Computed values

Q: What does LDA give for the (11-20) surface of Si2CGe (R3m) (3.4 Å film)?
A: The ionisation energy is 4.9 eV.

Task: estimate the LDA+U result for N substituting for O (site 3 of 6) in TaVO5 (Pmm2) (5% N) (remark: doubtful: the moment doesn't fit the electron count, so bands are partly filled on this k-mesh).
Answer: cell spin magnetic moment 0.875 μ_B and largest single-site spin moment (m_max) 0.450 μ_B

Q: What does SevenNet-0 (machine-learned potential) give for a neutral H interstitial in ZrTi3O8 (Cm) (36-atom cell, from the pure elements)?
A: The E_f is -0.1 eV.

Task: estimate the PET-OMat-S+D3(BJ) (machine-learned potential) result for ZnO (P42/mnm).
Answer: cell volume per atom 13 Å³/atom
In experiments on ZnO (P63mc), the volume is 11.90 Å³/atom (293 K, diffraction).

Q: What does LDA give for Si substituting for Al (site 1 of 2) in CdAl2S4 (I-4) (1 in 10)?
A: The energy of substitution is 3.0 eV.

Task: estimate the PBE result for a two-dimensional crystal of Hf2ZrSe3S2Te.
Answer: mixing enthalpy ΔH_mix with respect to Hf2ZrS5Te and Hf2ZrSe5Te in the same 2D structure -2.634 meV/atom

Q: What does PBEsol give for As substituting for Se in CdSe (Cmc21) (under -0.8% of biaxial strain in the (11-20) plane, 12.5% As) (remark: doubtful)?
A: The cell spin magnetic moment is 0.290 μ_B and the largest single-site spin moment (m_max) is 0.066 μ_B.

Task: estimate the PBE result for a (11-20)-oriented ordered Mg0.5Zn0.5O surface (R-3m, rhombohedral) (d_slab = 4.6 Å).
Answer: avg. NN distance rNN 2.034 angstrom, height difference between the highest and lowest nuclei in the film 2.954 angstrom and smallest interatomic separation 2.007 angstrom